Computed values

DFT-HSE06 gives β-tellurium trioxide a calculated electronic band gap of 2.93 eV. Experimentally, it has an optical gap of 3.1 eV (at an unstated temperature, by diffuse reflectance). HSE12 predicts that Sn7S2Se2Te3 (R-3m, rhombohedral) (on the lattice of Pb7S2Se2Te3) has a calculated electronic band gap of 0.28 eV.